First-principles data

BaB₂PbO₆ (R3̄, rhombohedral) was studied in HSE06, where its cell volume per atom equals 13.6 A^3/atom.
10H-SiC (P3m1) (+1% uniaxial strain along [0001]) was studied in r²SCAN, where its cell volume per atom equals 10.4 A^3/atom. Experimentally, unstrained SiC (P3m1) has a volume of 10.34 Å³/atom (diffraction).
Rh₂PdZn₃ (P4/mmm, tetragonal) was studied in vdW-DF2, where its cell volume per atom equals 15.3 A^3/atom.
K₂GaF₅ (P4/mmm, tetragonal) was studied in PET-MAD-S 1.6 (machine-learned potential), where its cell volume per atom equals 16.8 A^3/atom.